Task: estimate the PBE result for In4AsPSb2 (No. 6).
Answer: formation enthalpy -0.16 eV atom⁻¹

Task: estimate the PBE result for cubic cesium cadmium chloride (under biaxial strain of -1.5% in the (001) plane).
Answer: volume per atom 29.6 Å³ per atom
As measured, unstrained CsCdCl3 (Pm-3m) has a volume of 28.12 Å³/atom (diffraction).

Task: estimate the r²SCAN result for HfTiB4 (P6/mmm) (+3.6% uniaxial strain along [0001], other dimensions held) (remark: without LO-TO splitting).
Answer: highest Γ-point phonon frequency 861 cm^-1

Q: What does r²SCAN+D3(BJ) give for γ-CuBr (F-43m)?
A: The hole conductivity effective mass (directional harmonic mean) is 0.626 m_0.
When it is measured, the hole mass is 1.4 m_e (weighted average).

Q: What does PBE0 give for YSc2GaN4 (No. 12)?
A: The calculated minimum direct band gap is 2.917 eV.

Q: What does HSE06@PBE give for ordered W0.5Mo0.5O3 (No. 35) (uniaxial strain ε = +1.5% along [001])?
A: The calculated minimum direct band gap is 2.601 eV.

Task: estimate the SevenNet-l3i5 (machine-learned potential) result for CoNi3Si8 (P4/mmm).
Answer: formation enthalpy -0.40 eV atom⁻¹

Q: What does PBE give for ordered Hf0.25Zr0.75S2 (No. 12) (remark: doubtful: the gap is so narrow that the bands may be crossed or inverted)?
A: The calculated band gap Eg is 0.08 eV.

Task: estimate the vdW-DF-cx result for GaB3N2As2 (No. 25).
Answer: calculated minimum direct band gap 0.472 eV

Q: What does PBE give for PbSnSeTe (No. 123)?
A: The volume per atom is 31.8 Å³ per atom.

Q: What does PBEsol give for Ag4CuNiSn2 (No. 6) (under biaxial strain of -3.6% in the (001) plane)?
A: The mean density of states in a window of roughly ±0.2 eV centred on EF is 0.382 states/eV per atom.

Q: What does PBE give for Sr2HfSnO6 (P4/mmm)?
A: The calculated band gap Eg is 2.60 eV.